How well do first-principles methods describe Cs2HgCl4 (Pnma)?

### Volume
| source | value | notes |
|---|---|---|
| GGA-PBEsol | 35.57 Å³/atom | calculated |
| r2SCAN meta-GGA | 36.63 Å³/atom | calculated |
| RPBE | 44.87 Å³/atom | calculated |
| optB86b-vdW | 34.66 Å³/atom | calculated |
| SCAN | 35.64 Å³/atom | calculated |
| r²SCAN+D4 | 35.72 Å³/atom | calculated |
| HSE06 hybrid DFT | 38.69 Å³/atom | calculated |
| DFT-LDA | 31.8 Å³/atom | calculated |
| BLYP | 43.42 Å³/atom | calculated |
| r²SCAN+D3 | 35.22 Å³/atom | calculated |
| r²SCANh | 36.66 Å³/atom | calculated |
| revTPSS | 38.83 Å³/atom | calculated |
| HSE06+D3 | 34.49 Å³/atom | calculated |
| r²SCAN+rVV10 | 34.41 Å³/atom | calculated |
| measured | 35.76 Å³/atom | 295 K, diffraction |
| measured | 35.38 Å³/atom | diffraction |